## CoNi2Pt in P4/mmm
PET-OMat-S (machine-learned potential) results
mean atomic volume: 12.1 Å³/atom

## BaGe2Ru2 in Fddd
SevenNet-l3i5 (machine-learned potential) results
mean atomic volume: 22.1 Å³/atom

## BCu6Ti2 in Fm-3m, on the lattice of Ti2Ir6B
GGA-PBEsol results
density of electronic states g(E) within roughly 0.2 eV on either side of the Fermi level: 1.088 states/eV per atom
spin polarization P close to the Fermi level: 16.08 %
maximum local spin moment: 0.714 Bohr magnetons

## ThCr2Si2-type BaPd2As2 in I4/mmm, at 1.5 GPa
HSE results
theoretical band gap: 0.00 eV
measured: BaPd2As2 (I4/mmm) at ambient pressure: band gap 0 eV (a metal, no gap)